Simulation summary

(0001) hexagonal LaBr₃ surface, 15.6 Å thick film by DFT-HSE06 → theoretical band gap 4.6 eV; vs experiment: bulk LaBr3 (P63/m): band gap = 5.9 eV
Ag2CO3 (P21/m), Se substituting for C, 25% Se by DFT-PBEsol → theoretical largest Eg near the Fermi energy 0.653 eV, theoretical energy of the lowest unoccupied state relative to the highest occupied state 0.653 eV; vs experiment: undoped Ag2CO3 (monoclinic, P21/m): band gap = 2.5 eV